DFT results

hexagonal NbKSe₂ (P6₃/mmc), -3% equibiaxial strain in (0001), other strain components zero by GW (G0W0@PBE) => calculated Eg (direct) 1.726 eV
α-quartz SiO₂, biaxial ε∥ = +1.6%, (0001) plane by HSE06 => calculated Eg (direct) 8.221 eV; vs lab value: unstrained SiO2 (P42/mnm): optical gap = 8.75 eV (single crystal, 290 K, optical absorption threshold)